{"compound": "BiCGaS", "space_group": "R3m, no. 160", "method": "PBE+D4", "computed band gap [eV]": 1.1}
{"compound": "PtPdGeSi", "space_group": "Pmc21", "system": "(010) surface, 12.3 Å film", "method": "r2SCAN", "work function [eV]": 4.7}
{"compound": "Mg2SeTe", "space_group": "P-4m2, no. 115", "system": "Br incorporated on the Te sublattice, 1 in every 8 substituted", "method": "LAK", "remark": "doubtful: the moment doesn't fit the electron count, so bands are partly filled on this k-mesh", "net spin moment of the cell [μB]": 0.752, "largest spin moment on one atom [μB]": 0.015}
{"compound": "orthorhombic tridymite (O2Si)", "space_group": "C222_1, no. 20", "method": "PBE+D4", "volume [Å³ per atom]": 14, "experiment": "volume 15.08 Å³/atom (diffraction)"}
{"compound": "(11-20) delafossite CuInO2 surface", "system": "t_film = 8.4 Å", "method": "PBE", "ionization energy [eV]": 4.6}
{"compound": "Al2CoMo", "space_group": "P4/mmm, no. 123", "system": "Fe incorporated on the Mo sublattice, 1 in every 8 substituted", "method": "PBE", "density of states within about 0.4 eV of the Fermi level [states/eV per atom]": 0.627, "spin polarisation near the Fermi level [%]": 4.71, "net spin moment of the cell [μB]": 6.211, "largest spin moment on one atom [μB]": 2.544}
{"compound": "BaO3Ti", "space_group": "Cmm2, no. 35", "system": "N incorporated on the O sublattice (6-fold site), +2.4% (110) epitaxial strain, dopant fraction 1/18", "method": "PBE", "substitution energy [eV]": 4.9}
{"compound": "hexagonal NbSi2", "method": "PW91", "remark": "doubtful: it includes the strain energy of another functional's geometry", "formation energy [eV per atom]": -0.5, "experiment": "formation enthalpy -138.2 kJ/mol"}
{"compound": "(010) Hf3O8Zr surface", "space_group": "Immm, no. 71", "system": "t_film = 3.4 Å", "method": "SevenNet-0 (machine-learned potential)", "surface energy [J/m²]": 1.8}
{"compound": "Co3Fe4Rh", "space_group": "P4/mmm, no. 123", "system": "neutral Rh monovacancy, 32-atom host supercell", "method": "PBEsol", "mean outward shift of the defect site's first shell of neighbours [Å]": -0.156, "largest shift of a host atom [Å]": 0.156}
{"compound": "AuAlTe2", "space_group": "P3m1", "method": "r2SCAN", "density of states within about 0.2 eV of the Fermi level [states/eV per atom]": 0.218, "mean Fermi velocity [10⁵ m/s]": 3.111}
{"compound": "MoSe3TeW", "space_group": "P2/m, no. 10", "method": "PBE+D3(BJ)", "computed smallest direct gap [eV]": 0.997}
{"compound": "TaAlB4", "space_group": "Pmmm", "system": "neutral B vacancy (site 2 of 2), 24-atom cell", "method": "PBE", "mean outward shift of the defect site's first shell of neighbours [Å]": 0.054, "largest shift of a host atom [Å]": 0.160}
{"compound": "Al3Pb", "space_group": "Pm-3m, no. 221", "method": "PET-MAD-S 1.6 (machine-learned potential)", "volume [Å³ per atom]": 20}
{"compound": "Mo2NbS8W", "space_group": "Cm, no. 8", "system": "2D slab, 2-layer-thick film", "method": "PBE+D3(BJ)", "work function [eV]": 5.9}
{"compound": "rock-salt HfN", "space_group": "Fm-3m", "method": "r2SCAN+SOC", "density of states within about 0.4 eV of the Fermi level [states/eV per atom]": 0.289}